DFT results

r2SCAN+U gives K3Mg2VF9 (P-3m1) an energy above the hull (EAH) of 0.0 meV atom⁻¹ and a crystal density of 3.28 g/cm^3.
hybrid DFT (HSE06) predicts that CoGa2TeO8 (Cmmm) has a largest unsigned sphere-projected magnetic moment among cobalt sites of 0.85 μB.
r2SCAN+rVV10 gives C19H17NaO19Zn3 (P1, no. 1) a H–O nearest-neighbor distance of 0.97 Å, a H–C nearest-neighbor distance of 1.08 Å, a C–O nearest-neighbor distance of 1.24 Å, a first-neighbor distance r(C–C) of 1.39 Å, a Zn–O nearest-neighbor distance of 1.95 Å and a Na–O nearest-neighbor distance of 2.31 Å.
DFT (r2SCAN) gives La2NiIrGa (P4/nmm, no. 129) an ωp of 3.01 eV, a Fermi velocity vF (rms) of 3.50 ×10⁵ m/s, a product of resistivity and mean free path of 21.0 ×10⁻¹⁶ Ω m², a smallest principal plasma frequency of 1.82 eV, a highest plasma frequency ωp in any direction of 3.46 eV and a best-axis ρλ of 16.5 ×10⁻¹⁶ Ω m².
DFT (r2SCAN) gives SrYPt10 (Pmmm) a real relative permittivity (n² − k²) at 633 nm of -11 and a dielectric loss factor ε″ at 633 nm wavelength of 22.
DFT (r2SCAN) gives 193Ir Mössbauer spectroscopy of BaIr3Ga2 (P6/mmm, no. 191) an Ir isomer shift δ (vs. Ir metal) of -0.26 mm/s.
r2SCAN+U predicts that Y4Ni3MnO12 (P-1, no. 2) has a Ni–O nearest-neighbor distance of 1.89 Å, a Mn–O nearest-neighbor distance of 1.90 Å and an Y–O nearest-neighbor distance of 2.24 Å.
DFT (r2SCAN) predicts that Ag3ZnGa2 (Pmmn, no. 59) has a magnitude of CQ(Ga) of 17.5 MHz and a maximum gallium nuclear quadrupole resonance (NQR) frequency of 8.93 MHz.
r2SCAN+rVV10 predicts that Sn2TeSe2 (Immm, no. 71) has an average volume per atom of 28.9 A^3/atom.
r2SCAN+rVV10 predicts that Re3Te8Cl3 (P21212) has an electron occupation of the 3p subshell per chlorine atom of 5.5 and a VBM-referenced center of mass of the occupied Cl 3p partial DOS of -2.88 eV.
DFT (r2SCAN) predicts that BiTiTeO6 (P-31c, no. 163) has an average Bader volume of Bi of 18.1 Å^3, an average Bader volume of Ti of 7.1 Å^3, an average Bader volume of Te of 10.6 Å^3 and an average Bader volume of O of 14.1 Å^3.
r2SCAN shifted to the HSE06 gap predicts that Na4Pm3ErS8 (R-3m, no. 166) has an ordinary-ray index of refraction at a wavelength of 589 nm of 2.40 and a nc(589 nm) of 2.25.
r2SCAN+rVV10 shifted to the HSE06 gap predicts that C20H28N8Na2NiO6 (P-1, no. 2) has a refractive index n (λ → ∞) of 1.65, a high-frequency relative permittivity of 2.71, a real refractive index (589 nm) of 1.68, a Δn (long-wavelength limit) of 0.194, a birefringence Δn at 589 nm of 0.211 and an Abbe's number of 32.
DFT (r2SCAN) predicts that MgGaSn4 (P2_1/c, no. 14) has a Ga–Sn nearest-neighbor distance of 2.90 Å, a first-neighbor distance r(Sn–Sn) of 3.00 Å and a Mg–Sn nearest-neighbor distance of 3.04 Å.
DFT (r2SCAN) gives NiRu2B2 (P4/mbm, no. 127) a CIELAB lightness of 85, an a* of -1, a CIE 1976 b* coordinate of 3 and a C* of 3.
DFT (r2SCAN) predicts that NpCu4Al8 (I4/mmm, no. 139) has an electronic density of states at the Fermi level N(EF) of 0.23 per eV per atom.
DFT (r2SCAN) predicts that Ni3Pt (Cmcm, no. 63) has an ωp of 5.31 eV, a Fermi velocity vF (rms) of 3.49 ×10⁵ m/s, a product of resistivity and mean free path of 7.82 ×10⁻¹⁶ Ω m², a smallest principal plasma frequency of 5.23 eV, a highest plasma frequency ωp in any direction of 5.39 eV and a best-axis ρλ of 7.55 ×10⁻¹⁶ Ω m².
DFT (r2SCAN) gives Pt3Ag2 (P-3m1, no. 164) a real relative permittivity (n² − k²) at 633 nm of -12 and a dielectric loss factor ε″ at 633 nm wavelength of 15.
DFT (r2SCAN) predicts that EuIr2GeSi (I4mm, no. 107) has a formation enthalpy of -0.92 eV atom⁻¹.
DFT (r2SCAN) gives Zn7Al3 (C2/m) an ωp of 10.46 eV, a Fermi velocity vF (rms) of 14.9 ×10⁵ m/s, a product of resistivity and mean free path of 7.00 ×10⁻¹⁶ Ω m², a smallest principal plasma frequency of 10.08 eV, a highest plasma frequency ωp in any direction of 10.77 eV and a best-axis ρλ of 6.61 ×10⁻¹⁶ Ω m².
r2SCAN+rVV10 gives TaNbTe4 (P1, no. 1) an electron occupation of the 5d subshell per tantalum atom of 4.1, a Ta 5d-band center vs. EF (occupied states) of -2.49 eV, an electron occupation of the 4d subshell per niobium atom of 4.3, a Nb 4d-band center vs. EF (occupied states) of -2.47 eV, an electron occupation of the 5s subshell per tellurium atom of 1.8 and a Te 5s-band center vs. EF (occupied states) of -11.44 eV.
hybrid DFT (HSE06) gives BaNb3S6 (P6_3/mcm, no. 193) a theoretical VBM–CBM gap of 0.00 eV.
r2SCAN+rVV10 predicts that PbVO3Cl (Pnma, no. 62) has a theoretical Eg^dir (with SOC) of 2.37 eV. Measurements on it find a band gap of 2.25 eV (powder, diffuse reflectance).
DFT (r2SCAN) gives Sc2CoPtC (P4/mmm) a total magnetic moment per atom of 0.25 Bohr magnetons per atom.